First-principles data

Compound	Symmetry	Case	Functional	Remark	Result	experiment
Cd2BiAsTe6	P31m	-	RPBE	-	electronic density of states near the Fermi level (within about 0.2 eV) 0.590 states/eV per atom	-
perovskite KMgF3	Pm-3m	+3% biaxial strain in the (001) plane	DFT-PBE	-	average ε∞ 2.051; n_avg (long-wavelength limit, mean over directions) 1.432; birefringence n∥ − n⊥ relative to the optic axis -0.005	unstrained KMgF3 (Pm-3m): electronic permittivity 1.85 (single crystal, infrared reflectivity at room temperature), refractive index 1.404 (at 632.8 nm)
cinnabar-type HgSe	-	under biaxial strain of +1% in the (0001) plane	PBE0@PBE	-	theoretical minimum vertical band gap 1.792 eV	unstrained HgSe (F-43m): band gap 0.0 eV (zero-gap material)
PdNi7	P2/m, No. 10	-	MACE-MPA-0 (machine-learned potential)	-	E_form 0.04 eV/atom	-
ordered AgAlSe1.5Te0.5	C2, No. 5	-	hybrid DFT (HSE06)	-	theoretical minimum vertical band gap 2.026 eV	-
ordered Hf0.5Zr0.5O2	Cmmm, No. 65	-	DFT-PBEsol	doubtful: it includes the strain energy of another functional's geometry	relative energy E_rel (reference: P4/mmm structure) 7.78 meV/atom	-
TiCrCN	R3m, No. 160	-	DFT-PBE	not the ground state; doubtful	largest local spin magnetic moment μ_spin 1.759 μB	-
Sn2Si2CGe3	Cmm2, No. 35	-	DFT (LDA)	-	cell volume per atom 20.8 Å^3/atom	-
ordered In0.5Ga0.5Se	R3m, No. 160	-	PBE+D3(BJ)	-	me* 0.07 m₀	-
Ga2AlP3	Cm, No. 8	Cm-type order, 44% pairs of dissimilar atoms	WC	doubtful: it includes the strain energy of another functional's geometry	relative energy taking the Cm atomic ordering with 39% unlike-species pairs as zero -0.343 meV/atom	-
FePtNi6	P4/mmm	+3% uniaxial strain along [110], other dimensions held	EAM (force field)	-	elastic strain energy 8.591 meV/atom; longitudinal stress in uniaxial tension (+) or compression (−) 7.684 GPa	-
TiNbN2	P-6m2, No. 187	-	DFT-PBE	-	electronic density of states near the Fermi level (within about 0.2 eV) 0.453 states/eV per atom; ⟨vF⟩ 3.746 10⁵ m/s	-
OICl	R-3, No. 148	-	DFT-PBEsol	-	unit-cell parameter a 15.59 Å; c 6.513 Å; theoretical density 3.891 g/cc; avg. NN distance rNN 2.111 Å	-
RbH8InN4	P4/n, No. 85	-	PBE0@PBE	-	theoretical energy gap 4.57 eV	-
MnNi2O3	P-3m1, No. 164	-	CHGNet 0.3.0 (machine-learned potential)	-	modulus of rigidity (Hill average) 47.73 GPa; polycrystalline Young's modulus (Hill) 123.5 GPa; elastic modulus C11 161.9 GPa; elastic modulus C12 66.10 GPa; elastic modulus C13 71.49 GPa; elastic modulus C33 153.9 GPa	-
GeGa2Te4	R-3m, No. 166	-	rev-vdW-DF2	-	cell volume per atom 27.0 Å^3/atom	-
Li2O	Fm-3m, No. 225	-	DFT-PBE	without LO-TO splitting	highest-frequency Γ mode without LO–TO splitting 522 cm^-1	highest zone-centre phonon 520 cm⁻¹ (antifluorite, powder, Raman spectroscopy)
CaCo2Se4	Fd-3m, No. 227	-	TASK	-	directional harmonic mean hole mass ⟨1/mh*⟩⁻¹ 1.943 m₀	-
tetragonal SiS2	I-42d	-4.5% uniaxial strain along [100], other dimensions held	DFT (r2SCAN)	without LO-TO splitting	highest-frequency Γ mode without LO–TO splitting 559 cm^-1	unstrained SiS2 (bulk chain structure of edge-sharing tetrahedra, Ibam): highest zone-centre phonon 630 cm⁻¹ (Raman)
Se	P3121, No. 152	under uniaxial strain of +2% in the [11-20] direction	DFT (LDA)	-	cell volume per atom 23.1 Å^3/atom	unstrained Se (P3121): volume 26.10 Å³/atom (diffraction)
Al3P2As	I-4m2, No. 119	-	DFT-PBE	-	theoretical minimum vertical band gap 1.866 eV	-
Ru2CoNi2Si10	R3m, No. 160	at a pressure of 4 GPa	SCAN	-	electronic density of states near the Fermi level (within about 0.4 eV) 0.306 states/eV per atom	-
ordered W0.5Mo0.5Se0.25Te1.75	Pm, No. 6	under uniaxial strain of -0.5% in the [010] direction	rev-vdW-DF2	-	theoretical minimum vertical band gap 0.824 eV	-
ordered CuIn0.5Ga0.5O2	P-3m1, No. 164	using the Cu2InAlO4 cell parameters	MACE-MPA-0 (machine-learned potential)	-	modulus of rigidity (Hill average) 37.16 GPa; polycrystalline Young's modulus (Hill) 102.8 GPa; elastic modulus C11 184.6 GPa; elastic modulus C12 91.56 GPa; elastic modulus C13 114.3 GPa; elastic modulus C33 404.8 GPa	-
rock-salt SrTe	Fm-3m	-	DFT (LDA)	-	modulus of rigidity (Hill average) 23.27 GPa; polycrystalline Young's modulus (Hill) 58.29 GPa; elastic modulus C11 96.31 GPa; elastic modulus C12 10.64 GPa; elastic modulus C44 15.09 GPa	-
CdZn5O6	Cm, No. 8	under biaxial strain of +0.8% in the (100) plane	DFT-PBE	-	directional harmonic mean hole mass ⟨1/mh*⟩⁻¹ 0.302 m₀; elastic strain energy 0.758 meV/atom; mean biaxial stress (tension positive) 1.274 GPa	-
IrNiSi2	Pmn21, No. 31	-	MS2	-	theoretical energy gap 0.00 eV	-
Li3Ga	Fm-3m, No. 225	-	rev-vdW-DF2	-	electronic density of states near the Fermi level (within about 0.2 eV) 0.401 states/eV per atom; ⟨vF⟩ 8.051 10⁵ m/s	-
MnCo3	Pm-3m, No. 221	-	r2SCAN+rVV10	-	cell volume per atom 11.6 Å^3/atom	-
YSc2InN4	R3m, No. 160	-	DFT-PBEsol	-	directional harmonic mean hole mass ⟨1/mh*⟩⁻¹ 0.404 m₀	-
Cd3Hg3Zn2Se8	Cmm2	+2.4% biaxial strain in the (001) plane	DFT-PBEsol	without LO-TO splitting	highest-frequency Γ mode without LO–TO splitting 200 cm^-1	-
ordered Ba0.5Sr0.5TiO3	Fm-3m, No. 225	-	PET-OMAD-S (machine-learned potential)	-	cell volume per atom 12.2 Å^3/atom	-